{"compound": "CaMg3Ge8", "space_group": "R-3m", "method": "r2SCAN meta-GGA", "remark": "without LO-TO splitting", "highest phonon wavenumber at q = 0 (without LO–TO splitting) [cm-1]": 273}
{"compound": "MgZn3Se3Te", "space_group": "Amm2", "system": "+1.5% biaxial strain in the (001) plane", "method": "r2SCAN meta-GGA", "remark": "without LO-TO splitting", "highest phonon wavenumber at q = 0 (without LO–TO splitting) [cm-1]": 277}
{"compound": "Ti2Co", "space_group": "I4/mcm", "system": "at the lattice parameters of Zr2Co", "method": "MACE-MPA-0 (machine-learned potential)", "remark": "without LO-TO splitting", "highest phonon wavenumber at q = 0 (without LO–TO splitting) [cm-1]": 186}
{"compound": "CdMgSe2", "space_group": "P4/mmm", "system": "at the lattice parameters of CdMgS2", "method": "DFT-LDA", "remark": "without LO-TO splitting", "highest phonon wavenumber at q = 0 (without LO–TO splitting) [cm-1]": 269}
{"compound": "W2PtAg", "space_group": "Amm2", "method": "GGA-PBEsol", "remark": "without LO-TO splitting", "highest phonon wavenumber at q = 0 (without LO–TO splitting) [cm-1]": 213}
{"compound": "MgP2", "space_group": "I4122", "method": "DFT-LDA", "remark": "without LO-TO splitting", "highest phonon wavenumber at q = 0 (without LO–TO splitting) [cm-1]": 429}
{"compound": "scheelite-type BaMoO4", "space_group": "I41/a", "system": "+2.4% uniaxial strain along [100]", "method": "r2SCAN meta-GGA", "remark": "without LO-TO splitting", "highest phonon wavenumber at q = 0 (without LO–TO splitting) [cm-1]": 906, "observed": "unstrained BaMoO4 (I41/a): highest zone-centre phonon = 892 cm⁻¹ (spontaneous Raman)"}
{"compound": "InAl3P3Bi", "space_group": "P3m1", "system": "at 4.5 GPa", "method": "PET-MAD-S 1.6 (machine-learned potential)", "remark": "without LO-TO splitting", "highest phonon wavenumber at q = 0 (without LO–TO splitting) [cm-1]": 475}
{"compound": "AgCuGa2Se4", "space_group": "I-4", "system": "under 6 GPa", "method": "r2SCAN meta-GGA", "remark": "without LO-TO splitting", "highest phonon wavenumber at q = 0 (without LO–TO splitting) [cm-1]": 280}
{"compound": "Zn2ScAl3O8", "space_group": "R-3m", "system": "at the lattice parameters of Zn2ScGa3O8", "method": "r2SCAN meta-GGA", "remark": "without LO-TO splitting", "highest phonon wavenumber at q = 0 (without LO–TO splitting) [cm-1]": 678}
{"compound": "BiSb3Se4Te2", "space_group": "Pm", "method": "rVV10", "remark": "without LO-TO splitting", "highest phonon wavenumber at q = 0 (without LO–TO splitting) [cm-1]": 174}
{"compound": "Hf3PtS7Te", "space_group": "R3m", "method": "r2SCAN meta-GGA", "remark": "without LO-TO splitting", "highest phonon wavenumber at q = 0 (without LO–TO splitting) [cm-1]": 342}